With PBEsol, we obtain for rutile-type osmium dioxide (at 5 GPa) a bulk modulus of 338 GPa.

With PBE, we obtain for NaH (Fm-3m) (at 12 GPa) a bulk modulus of 63 GPa. As measured, NaH (NaCl, Fm-3m) at ambient pressure has a bulk modulus of 19 GPa.

With LDA, we obtain for Na3CsI4 (No. 221) a bulk modulus of 17 GPa.

With PBEsol, we obtain for ZnTe (F-43m) (-1% biaxial strain in the (001) plane) a bulk modulus of 54 GPa. In the lab, unstrained ZnTe (zincblende, F-43m) shows a bulk modulus of 51 GPa.

With PBEsol, we obtain for Ti2ZrVN4 (No. 123) a bulk modulus of 282 GPa.

With PBE, we obtain for B3 beryllium sulphide a bulk modulus of 93 GPa. In the lab, it shows a bulk modulus of 105 GPa.

With PET-OMAD-S (machine-learned potential), we obtain for AlInSb2 (No. 156) a bulk modulus of 46 GPa.

Calculations on cristobalite-type BPO4 (I-4) (+1% biaxial strain in the (110) plane) with PBEsol yield a bulk modulus of 54 GPa. Experimentally, BPO4 (I-4) has a bulk modulus of 56 GPa (powder, high-pressure X-ray diffraction).

Calculations on HgRb2O2 (No. 139) with PET-OMAD-S (machine-learned potential) yield a bulk modulus of 27 GPa.

With LDA, we obtain for NaRb3Br4 (No. 221) a bulk modulus of 19 GPa.

With PBE, we obtain for InScN2 (No. 115) a bulk modulus of 130 GPa.

Calculations on InB3P4 (No. 121) with PET-OMAD-S (machine-learned potential) yield a bulk modulus of 129 GPa.

Calculations on metallic rhodium (Rh) (No. 225) with PBEsol yield a bulk modulus of 296 GPa. When Rh (Fm-3m) is measured, the bulk modulus is 270.4 GPa (measurement temperature between 1 and 300 K).

Calculations on ZrTi3C4 (Pm-3m) with PBEsol yield a bulk modulus of 252 GPa.

With PBEsol, we obtain for SnSi3 (No. 115) (-0.8% [100] uniaxial strain) a bulk modulus of 78 GPa.

Calculations on TaRu2Ti (No. 123) with PBEsol yield a bulk modulus of 254 GPa.

With MACE-MPA-0+D3(BJ) (machine-learned potential), we obtain for rock-salt BaS (Fm-3m) a bulk modulus of 46 GPa. In the lab, it shows a bulk modulus of 55.6 GPa.

Calculations on PdVSi (No. 129) with MACE-MPA-0 (machine-learned potential) (remark: doubtful: the cell is unstable against strain in DFT) yield a bulk modulus of 160 GPa.

With PET-OMAD-S (machine-learned potential), we obtain for ZnCd2S3 (No. 44) a bulk modulus of 65 GPa.

Calculations on Ag4BrCl3 (No. 221) with GFN1-xTB (tight binding) yield a bulk modulus of 58 GPa.

Calculations on SnCuSc (No. 216) with LDA yield a bulk modulus of 106 GPa.

With PBEsol, we obtain for niobium monoxide (NbO) (No. 221) (at 1.5 GPa) a bulk modulus of 273 GPa.

Calculations on rutile stannic oxide (at 3 GPa) with PBEsol yield a bulk modulus of 206 GPa. In the lab, SnO2 (P42/mnm) at ambient pressure shows a bulk modulus of 212.3 GPa (single crystal, 298 K, ultrasonic pulse superposition).

With PBEsol, we obtain for half-Heusler HfNiSn (F-43m) a bulk modulus of 141 GPa.

Calculations on fluorite-type niobium dihydride (No. 225) with PBE yield a bulk modulus of 179 GPa.

Calculations on NbTa2C3 (I4/mmm) with PET-OMat-S (machine-learned potential) yield a bulk modulus of 304 GPa.

Calculations on antifluorite lithium selenide with PBEsol yield a bulk modulus of 35 GPa.

With PBEsol, we obtain for L12 PtAu3 (Pm-3m) a bulk modulus of 199 GPa.

Calculations on Ga4PAsSb2 (No. 121) with PET-OMat-S+D3(BJ) (machine-learned potential) yield a bulk modulus of 60 GPa.

With RPBE, we obtain for Hf3Ti (Pm-3m) a bulk modulus of 106 GPa.

Calculations on RuCuAgTi (No. 99) with PBEsol yield a bulk modulus of 170 GPa.

With PBEsol, we obtain for Al2CuRh (No. 156) a bulk modulus of 136 GPa.